Simulation summary

CoPtCu$_6$ (P$\bar{6}$m2) by MACE-MPA-0 (machine-learned potential) → K$_0$ 150 GPa
AlBN$_2$ (R3m), +1% equibiaxial strain in (0001) by PBE → effective mass of electrons 0.43 m_0
β-Si$_3$N$_4$, input structure in space group P63/m by PBE → Voigt–Reuss–Hill shear modulus 120.6 GPa, modulus of elasticity (Hill average) 308.8 GPa, elastic constant C$_{11}$ 404.0 GPa, elastic constant C$_{12}$ 181.7 GPa, elastic constant C$_{13}$ 104.6 GPa [lab value: shear modulus 123 GPa (β), Young's modulus 310 GPa (ceramic, hot-pressed, >95% Si3N4), C11 438 GPa (β, ceramic, single-crystal constants from X-ray elastic constants via Kröner model, gas-pressure sintered, X-ray diffraction sin²ψ), C12 195 GPa (β, single crystal), C13 127 GPa (β, single crystal)]
Al$_3$Ag (Pm$\bar{3}$m) by EAM (force field) → K$_0$ 96 GPa
scheelite-type AgTcO$_4$, under uniaxial strain of +1% in the [001] direction by PBE (remark: doubtful) → harmonic average of the effective mass of holes over crystal directions 2.356 m_0
NbTiMo$_2$Te$_8$ (Pmm2) by rVV10 → average DOS within approximately ±0.4 eV of the Fermi level 0.656 states/eV per atom
CoPt$_2$RuSi$_4$ (Pm), external pressure of 1.5 GPa by r2SCAN → average volume per atom 13.7 Å³/atom
Nb$_2$MoRu$_9$ (P4/mmm), external pressure of 2 GPa by MACE-MPA-0 (machine-learned potential) → average volume per atom 14.8 Å³/atom
ordered MoS$_{1.5}$Se$_{0.5}$, 2D sheet, under an in-plane biaxial strain of +0.5% by PBEsol (remark: doubtful) → CBM depth below vacuum 3.91 eV
monoclinic LiVO3 (C2/c), -1.5% uniaxial strain along [001] by PBEsol → lattice constant a 10.26 Å, unit-cell parameter b 8.372 Å, lattice constant c 5.738 Å, mass per unit volume 3.066 g/cc, average nearest-neighbor distance 1.739 Å, shortest Li–neighbor distance in the first coordination shell 1.976 Å [lab value: LiVO3 (C2/c): a = 10.155, b = 8.421, c = 5.881 Å (powder XRD, on the paper's own axes); unstrained LiVO3 (monoclinic, C2/c): density 3.0005 g/cm³]
HgZnGa$_4$S$_8$ (C2), external pressure of 1.5 GPa by revPBE → harmonic average of the effective mass of holes over crystal directions 0.472 m_0
Y$_6$ScAlN$_8$ (C2/m) by SevenNet-l3i5 (machine-learned potential) → average volume per atom 13.7 Å³/atom
YAgSTe (Pmm2), +2% equibiaxial strain in (001) by GW (G₀W₀@PBEsol) → calculated E$_g$^dir 1.365 eV
Sc6InN7 (R-3m), +4.5% biaxial strain in the (0001) plane by PBEsol → lattice constant a 3.332 Å, lattice constant c 53.16 Å, mass per unit volume 4.704 g/cc, average nearest-neighbor distance 2.295 Å, shortest Sc–neighbor distance in the first coordination shell 2.270 Å, largest Sc–ligand distance in the first coordination shell 2.303 Å
MnCoNi$_2$ (Pmmm), under uniaxial strain of -3% in the [001] direction by WC → net magnetic moment μ 0.00 μ_B/atom
MoZrTaSe6, two-dimensional structure by r2SCAN → net magnetic moment μ 0.25 μ_B/atom
ScVPSb (P63mc), at 5 GPa by PBE → average volume per atom 17.9 Å³/atom
InGa$_3$N$_3$Sb (P3m1), -2% equibiaxial strain in (0001) by rev-vdW-DF2 → average DOS within approximately ±0.2 eV of the Fermi level 0.136 states/eV per atom, E(ε) − E(0) 12.31 meV per atom, average of the two in-plane principal stresses (tension taken as positive) -6.296 GPa
ordered TiSi$_{0.5}$Ge$_{0.5}$ (C2/m), (010) biaxial strain, ε$_∥$ = -3.6%, ε$_⊥$ = 0 by RPBE → calculated VBM–CBM gap 0.00 eV
wurtzite AlSb, +0.75% equibiaxial strain in (0001) by GW (G₀W₀@LDA) → calculated E$_g$^dir 1.247 eV [lab value: unstrained AlSb (F-43m): smallest direct gap 2.39 eV (extrapolated to 0 K)]
hexagonal MoSi$_2$, +3.6% equibiaxial strain in (0001) by PW91 (remark: doubtful: the gap is so narrow that the bands may be crossed or inverted) → calculated VBM–CBM gap 0.13 eV
2H-SiC (P63mc) by PBE0@PBE → calculated E$_g$^dir 5.685 eV [lab value: SiC (3C, F-43m): smallest direct gap 6.0 eV (298 K)]
Ge$_2$SbAlTe$_5$ (P3m1) by HSEsol → calculated VBM–CBM gap 0.00 eV
alpha-PbSnF$_4$ (P4/nmm) by r²SCAN+rVV10 → mass per unit volume 7.151 g/cc, average nearest-neighbor distance 2.276 Å, lattice constant a 4.276 Å, shortest Pb–X distance (X any atom) 2.492 Å [lab value: density 6.57 g/cm³ (tetragonal, X-ray density), a = 4.22, c = 11.415 Å (tetragonal)]